Computed values

When TaCa2Na3O6 [Fddd, #70] is calculated with r2SCAN+rVV10, the volume is 13 A^3/atom. When TaCa2Na3O6 (Fddd) is measured, the volume is 12.81 Å³/atom (298 K, diffraction). When 12R-BaFeO3 [R-3m] is calculated with r2SCAN+U, the volume is 13 A^3/atom. Experiment gives BaFeO3 (R3m) a volume of 13.08 Å³/atom (293 K, diffraction). When NbSiAs [P4/nmm, #129] is calculated with r2SCAN+rVV10, the volume is 16 A^3/atom. Experimentally, NbSiAs (P4/nmm) has a volume of 16.04 Å³/atom (diffraction). We ran r2SCAN+rVV10 on LaSrSe3 [P2_1/c, #14] and found that its volume is 28 A^3/atom. When ordered Sn0.5Ge0.5O [C2, #5] is calculated with vdW-DF3-opt2, the volume is 18 A^3/atom. When Y5Pb3 [P63/mcm] is calculated with DFT-PBE, the volume is 30 A^3/atom. We ran DFT-r2SCAN on Cu4YGd [Imm2, #44] and found that its volume is 18 A^3/atom. When CoRbO2 [I-42d, #122] is calculated with r2SCAN+U, the volume is 16 A^3/atom. We ran r2SCAN+rVV10 on LaAuSn [P63mc] and found that its volume is 26 A^3/atom. When NiMoAs [Pnma, #62] is calculated with DFT-r2SCAN, the volume is 13 A^3/atom. We ran r2SCAN+rVV10 on Al5AgS8 [C2, #5] and found that its volume is 21 A^3/atom. We ran DFT-r2SCAN on Os2CaB2 [Fddd, #70] and found that its volume is 15 A^3/atom. We ran DFT-r2SCAN on Pt2NiTi [I4/mmm, #139] and found that its volume is 14 A^3/atom. We ran DFT-r2SCAN on Re3Rb2Se6 [C2/c, #15] and found that its volume is 26 A^3/atom. When Ti2MgLi2N4 [R3m, #160] is calculated with DFT-r2SCAN, the volume is 10 A^3/atom. When NiFeSi [Pnma, #62] is calculated with DFT-r2SCAN, the volume is 11 A^3/atom. When BiO2 [C2/c, #15] is calculated with r2SCAN+rVV10, the volume is 14 A^3/atom. When BiO2 (C2/c) is measured, the volume is 13.98 Å³/atom (diffraction). We ran r2SCAN+rVV10 on Ni4Th4Na [Pmmn, #59] and found that its volume is 23 A^3/atom. We ran r2SCAN+rVV10 on KPaO3 [Pm-3m] and found that its volume is 16 A^3/atom. When In3Pd4Cs2 [P-3m1, #164] is calculated with DFT (LDA), the volume is 28 A^3/atom. When AcSBr [R-3m] is calculated with r2SCAN+rVV10, the volume is 32 A^3/atom. When Ga2Lu [Imma, #74] is calculated with DFT-PBEsol, the volume is 19 A^3/atom. We ran DFT-r2SCAN on ThSi2PoO8 [I-4m2, #119] and found that its volume is 13 A^3/atom. When In2TeO6 [P321, #150] is calculated with DFT-r2SCAN, the volume is 12 A^3/atom. When ThAsS [P4/nmm, #129] is calculated with r2SCAN+rVV10, the volume is 22 A^3/atom. We ran r2SCAN+rVV10 on Cd2Br3 [P-3m1, #164] and found that its volume is 29 A^3/atom. When Pt2PbSn2 [P63/mmc] is calculated with DFT (LDA), the volume is 22 A^3/atom. We ran DFT-r2SCAN on YRaS2 [R-3m, #166] and found that its volume is 27 A^3/atom. When C15 Ir2Y [Fd-3m, #227] is calculated with DFT-PBE, the volume is 18 A^3/atom. Experiment gives it a volume of 17.75 Å³/atom (diffraction). When CoNp2Sb3 [P4mm, #99] is calculated with DFT-r2SCAN, the volume is 26 A^3/atom. When Sr3Sn4Se7 [Imm2] is calculated with r2SCAN+rVV10, the volume is 29 A^3/atom. We ran r2SCAN+rVV10 on vacancy-ordered double perovskite SnK2Br6 [Fm-3m, #225] and found that its volume is 32 A^3/atom.